{"formula": "SrMg2P2", "sg": "I4/mmm", "xc": "MACE-MPA-0 (machine-learned potential)", "remark": "without LO-TO splitting", "highest Γ-point phonon frequency [1/cm]": 316}
{"formula": "In2Al2AsP3", "sg": "P-4m2", "xc": "DFT-PBEsol", "VRH shear modulus G [GPa]": 36.94, "VRH-averaged elastic modulus E [GPa]": 94.80, "stiffness matrix element C11 [GPa]": 130.4, "stiffness matrix element C12 [GPa]": 32.47, "stiffness matrix element C13 [GPa]": 56.50}
{"formula": "W3MoS4O4", "sg": "Pm", "case": "-3% strain along the [100] axis, no transverse cell relaxation", "xc": "optB88-vdW", "total energy per atom referenced to zero strain [meV/atom]": 15.13, "longitudinal stress in uniaxial tension (+) or compression (−) [GPa]": -11.20}
{"formula": "Mo2GaC", "sg": "R-3m", "case": "same cell size and shape as Cr2GaC", "xc": "DFT-r2SCAN", "remark": "without LO-TO splitting", "highest Γ-point phonon frequency [1/cm]": 710}
{"formula": "MnHfF6", "sg": "R-3", "xc": "DFT-r2SCAN", "net magnetization [Bohr magnetons per atom]": 0.62}
{"formula": "KCoS2", "sg": "R3m", "xc": "DFT-PBEsol", "remark": "without LO-TO splitting", "highest Γ-point phonon frequency [1/cm]": 346}
{"formula": "Al2LaInSi", "sg": "I4mm", "xc": "PET-OMat-S (machine-learned potential)", "remark": "doubtful: it relaxed to a cell whose proportions differ from the given one's by over 8%", "atomic volume [Å³ per atom]": 22.1}
{"formula": "BaLaH5", "sg": "C2/c", "xc": "DFT-PBEsol", "calculated minimum vertical band gap [eV]": 1.717}
{"formula": "Pt5InGa", "sg": "P4/mmm", "xc": "PET-MAD-S 1.6 (machine-learned potential)", "E_f [eV/atom]": -0.45}
{"formula": "Mg2Hg2S3Se", "sg": "R3m", "case": "(11-20)-plane biaxial strain: -2%", "xc": "DFT-HSE06", "a-axis length [angstrom]": 4.108, "lattice parameter c [angstrom]": 39.63, "crystal density [g/cm³]": 5.273, "mean nearest-neighbor separation [angstrom]": 2.486, "shortest Mg–X distance (X in the first shell) [angstrom]": 2.433, "distance from magnesium to the furthest atom in its first coordination sphere [angstrom]": 2.559}
{"formula": "Ba2CoAuN", "sg": "P4/mmm", "xc": "DFT-PBEsol", "mean density of states in a window of roughly ±0.2 eV centred on EF [states/eV per atom]": 0.455}
{"formula": "NbNi2Al", "sg": "P63/mmc", "xc": "SevenNet-0 (machine-learned potential)", "VRH shear modulus G [GPa]": 36.31, "VRH-averaged elastic modulus E [GPa]": 102.2, "stiffness matrix element C11 [GPa]": 239.1, "stiffness matrix element C12 [GPa]": 152.8, "stiffness matrix element C13 [GPa]": 147.9, "stiffness matrix element C33 [GPa]": 275.8}
{"formula": "L10 CoPt", "case": "-1.2% [110] uniaxial strain", "xc": "DFT-r2SCAN", "mean density of states in a window of roughly ±0.2 eV centred on EF [states/eV per atom]": 0.753, "average band velocity magnitude at EF [10⁵ m/s]": 4.625, "spin polarisation near the Fermi level [%]": -61.05, "largest atomic spin magnetic moment [Bohr magnetons]": 2.166, "total energy per atom referenced to zero strain [meV/atom]": 0.921, "longitudinal stress in uniaxial tension (+) or compression (−) [GPa]": -1.597, "experiment": "CoPt (P4/mmm): ordered moment = 1.7 μB (for Co, on a powder)"}
{"formula": "Ba3Sr3P3ICl2", "sg": "Cm", "case": "-3.6% biaxial strain in the (001) plane", "xc": "PET-OMat-S (machine-learned potential)", "lowest optical-branch frequency at the BZ center (negative for an imaginary mode) [1/cm]": 54.73}
{"formula": "YTiPtPd", "sg": "F-43m", "xc": "optB86b-vdW", "atomic volume [Å³ per atom]": 18.3}
{"formula": "Cu5Sn", "sg": "C2/m", "xc": "DFT-r2SCAN", "atomic volume [Å³ per atom]": 13.1}